- Ni-Pt compound NiPt, thin film exposing the (100) face, approximately 9 Å thick, {111} in cubic notation: DFT-LDA magnetization M 0.52 μB per atom
- HfTi2NbO8 (hafnium titanium niobium oxide) in C222: DFT (PBE) magnetization M 0.06 μB per atom
- CrTiHfN3 in I4mm: DFT (PBEsol) magnetization M 0.35 μB per atom
- Ni3Fe in Pmmn, (100) surface, 8.0 Å film: DFT (PBEsol) magnetization M 1.17 μB per atom
- rock-salt MnO in Fm-3m, (001) surface, 8.9 Å film: DFT-LDA (remark: not the ground state) magnetization M 2.44 μB per atom
- TiNbO4 (titanium niobium oxide) in I-4m2, (100) facet, film thickness 7.8 Å: DFT (PBE) magnetization M 0.00 μB per atom
- Ru-Co-Cu-Al compound Ru2CoCuAl2 in Cmmm, (100) facet, film thickness 4.1 Å: WC magnetization M 0.47 μB per atom
- trigonal iron thiogallate, 2D sheet, 2-layer-thick film: DFT-LDA magnetization M 0.54 μB per atom
- MnP2SnSe6, sheet: DFT (PBE) magnetization M 0.50 μB per atom
- β-H2NiO2, 2D sheet, 2-layer-thick film: HSE03 magnetization M 0.40 μB per atom
- Co-Fe compound CoFe in Imma, (001) facet, film thickness 11.9 Å: DFT (PBEsol) magnetization M 2.20 μB per atom
- Ag2Cr3Se4S2Te in P3: r2SCAN meta-GGA magnetization M 0.33 μB per atom
- L11 CoPt, (11-20) facet, film thickness 8.0 Å: DFT (PBEsol) magnetization M 1.14 μB per atom
- MgMnGe (magnesium manganese germanide) in P4/nmm, (100) facet, film thickness 9.7 Å: DFT (PBE) magnetization M 0.80 μB per atom
- Co2PtNi in Cmmm: revPBE magnetization M 1.12 μB per atom
- fcc cobalt, (111) facet, film thickness 10.2 Å: DFT (PBE) magnetization M 1.69 μB per atom
- spinel ZnFe2O4 in Fd-3m: DFT (PBEsol) (remark: not the ground state; doubtful) magnetization M 1.08 μB per atom
- Cd2Mn3Te5 (cadmium manganese telluride) in R3m, (11-20) facet, film thickness 4.5 Å: DFT (PBE) (remark: not the ground state) magnetization M 1.50 μB per atom
- Ni-Fe compound NiFe in R-3m: DFT (PBE) magnetization M 1.61 μB per atom [lab value: Fe0.5Ni0.5 (alloy, Fm-3m): saturation moment per atom 1.69 μB (experimental value quoted from Swartzendruber et al.)]
- Fe2VN3 in P3m1, (11-20) surface, 6.0 Å film: DFT (PBEsol) magnetization M 0.10 μB per atom
- corundum V2O3 in R-3c: PBEsol+U (remark: doubtful: the result may owe much to the strain of another method's geometry) magnetization M 0.80 μB per atom
- B20-type manganese monogermanide, (001) facet, film thickness 9.4 Å: DFT-LDA magnetization M 0.85 μB per atom
- Co-Pd compound CoPd in R-3m, (10-10) facet, film thickness 4.6 Å: DFT (PBEsol) magnetization M 1.16 μB per atom
- CdNiCl4 (cadmium nickel chloride) in C2/m, 2D sheet, 1L nanosheet: PBE+U magnetization M 0.33 μB per atom